Computed values

Calculations on CaSn2Br6 [R-3m] with SOGGA (remark: doubtful: it includes the strain energy of another functional's geometry) yield an energy of formation of -1.30 eV/atom.
Calculations on AlInGa4P2Sb4 [Cm] with DFT-LDA yield a density of states within about 0.4 eV of the Fermi level of 0.080 states/eV per atom.
With SevenNet-l3i5+D3(BJ) (machine-learned potential), we obtain for Tl2H2TeSe [P-1] a transverse speed of sound in a polycrystal of 0.692 km/s and an elastic Debye temperature of 77.49 K.
Calculations on CaLaPd6Au4 [Immm] with MACE-MPA-0 (machine-learned potential) yield an energy of formation of -0.53 eV/atom.
Calculations on WPt2Cu [P4/mmm] with DFT-LDA yield an elastic constant C13 of 229.0 GPa, an elastic constant C33 of 360.3 GPa, an elastic constant C44 of 161.8 GPa, a Poisson's ratio (Hill average) of 0.304, a longitudinal speed of sound in a polycrystal of 4.854 km/s and a transverse speed of sound in a polycrystal of 2.576 km/s.
With PET-OMat-S (machine-learned potential), we obtain for P2Te5 [Fdd2] a volume of 46.3 Å³/atom.
With PET-OMAD-S (machine-learned potential), we obtain for ScAl7N8 [P3m1] a mean lattice thermal conductivity at 300 K of 105.5 W/(m K), a lattice thermal conductivity across the c axis at 300 K of 136.5 W/(m K), a lattice thermal conductivity along the c axis at 300 K of 43.48 W/(m K) and a mean lattice thermal conductivity at 300 K with a single isotope of each element of 105.6 W/(m K).
With SCAN+rVV10, we obtain for Mo2RhCo [Pmmm] a density of states within about 0.2 eV of the Fermi level of 0.547 states/eV per atom and a mean Fermi velocity of 5.379 10⁵ m/s.
Calculations on Rb2AcYSe4 [P2/m] with DFT (PBEsol) yield a volume of 32.5 Å³/atom.
Calculations on HfTiSi2O8 [C222] (uniaxial strain ε = -0.75% along [010]) with DFT (PBEsol) yield a volume of 10.6 Å³/atom.
Measurements on Ti3Cu4 (I4/mmm) find an ordered moment of 0.17 μB (single crystal, for Ti, 5 K, single-crystal neutron diffraction). Calculations on Ti3Cu4 [I4/mmm] with DFT-LDA yield a density of states within about 0.2 eV of the Fermi level of 0.632 states/eV per atom, a spin polarisation near the Fermi level of -0.32 % and a largest spin moment on one atom of 0.118 μB.
In the lab, unstrained Sn (I41/amd) shows a volume of 27.06 Å³/atom (298 K, diffraction). Calculations on white tin (Sn) ((110) plane strained biaxially by -1%) with HSE06 hybrid DFT yield a volume of 27.0 Å³/atom.